First-principles data

AgTa2Te4 [C2/m]
functional: r2SCAN meta-GGA
theoretical density: 9.06 g cm⁻³
E_compound − E_competing phases: 45 meV atom⁻¹
cohesion energy: 4.28 eV per atom
density of states at the Fermi level: 0.43 per eV per atom

Sr2VN3 [C2/c]
functional: r2SCAN+rVV10
hole effective mass in the lightest direction: 0.93 m0
hole effective mass in the heaviest direction: 5.81 m0
magnitude of the exchange splitting of the valence band edge: 0.00 eV
separation ΔE between the top valence band and the next lower band at the hole band edge: 0.08 eV

Sr3MnN3 [P6_3/m]
functional: r2SCAN meta-GGA
atomic volume: 19 Å³ per atom

ScFeSi [Pnma]
functional: r2SCAN+rVV10
theoretical density: 4.65 g cm⁻³
E_compound − E_competing phases: -1 meV atom⁻¹
cohesion energy: 5.27 eV per atom
density of states at the Fermi level: 0.61 per eV per atom

V2Si [Pnma]
functional: r2SCAN meta-GGA
atomic volume: 13 Å³ per atom

Ruddlesden-Popper Sr2CoO4
functional: r2SCAN meta-GGA
remark: the magnetic order is undecided
total magnetic moment per atom: 0.0 μB/atom

ScZr4S8 [R-3m]
functional: r2SCAN meta-GGA
modulus of elasticity in shear: 45 GPa
elastic modulus: 110 GPa

Sc2AsS [R-3m], temperature: 1800
functional: PET-MAD, by classical dynamics at 300 K
αL(300 K) from MD with a universal MLIP: 13.0 ppm/K

Ba7CaPt8Te8O48 [P312]
functional: r2SCANh
atomic volume: 15 Å³ per atom

K5BaTaP4 [Cc]
functional: HSE06 hybrid DFT
enthalpy of formation: -0.7 eV per atom

LaTaO4 [Pbcm]
functional: r2SCAN meta-GGA
theoretical density: 7.67 g cm⁻³
E_compound − E_competing phases: 19 meV atom⁻¹
cohesion energy: 7.38 eV per atom

CdZn3Te4 [R3m]
functional: r2SCAN+rVV10
atomic volume: 30 Å³ per atom

Ba2TiS4 [Pnma], no spin
functional: r2SCANh
atomic volume: 28 Å³ per atom
measured: Ba2TiS4 (Pnma): volume 27.27 Å³/atom (diffraction)

La2Cu3 [Cmcm], (010) surface plane
functional: r2SCAN meta-GGA
electron work function: 2.7 eV

SmPtSi [I41md]
functional: r2SCAN meta-GGA
enthalpy of formation: -1.3 eV per atom

Bi4Te5S [R-3m]
functional: r2SCAN+rVV10
theoretical density: 7.44 g cm⁻³
E_compound − E_competing phases: 3 meV atom⁻¹
cohesion energy: 2.85 eV per atom

Al7CrTa16O48 [Fmmm]
functional: r2SCAN meta-GGA
highest magnetic moment on any atom: 2.44 Bohr magnetons
magnetisation μ0M: 0.00 T
energetic preference for ferromagnetism over the lowest-lying alternative ordering: -68 meV per magnetic atom

Zr2Ti2C3 [C2/m], (101) surface plane
functional: r2SCAN meta-GGA
remark: on (101), nearest to Ti
H2O dissociation barrier relative to the adsorbed molecule at the r2SCAN level: 0.06 eV
energy of the H2O dissociation transition state with the r2SCAN functional: -0.84 eV

Zr15PoO32 [P1]
functional: r2SCAN meta-GGA
enthalpy of formation: -3.6 eV per atom

Mg16In8AsP7N32 [Cm]
functional: r2SCANh
computed band gap including spin-orbit coupling: 3.11 eV
theoretical density: 4.46 g cm⁻³
E_compound − E_competing phases: 7 meV atom⁻¹

ZrNi3Ge2 [C2/m]
functional: r2SCAN meta-GGA
enthalpy of formation: -0.5 eV per atom

Ag4Ta7(PF6)F42 [P1], (102) surface plane
functional: r2SCAN+D4
surface energy γ: 0.2 J/m^2

T2-MgAl2C2 [P-3m1]
functional: the study of doping limits (r2SCAN, against HSE06's band edges)
n-type doping limit below the conduction band minimum: 0.22 eV
p-type Fermi-level pinning energy above the valence-band maximum: -0.09 eV

BaGeTeO6 [P312]
functional: HSE06 hybrid DFT
computed lowest direct bandgap: 5.29 eV
theoretical density: 5.47 g cm⁻³